Simulation summary

CdMg2S3 (Fdd2, #43) was studied in r2SCAN meta-GGA, where its net magnetic moment equals 0.00 μB/atom. perovskite TaKO3 was studied in HSE06 hybrid DFT, where its formation energy equals -2.74 eV/atom. Experimentally, it has a formation enthalpy of -1408 kJ/mol (perovskite, powder, calorimetry).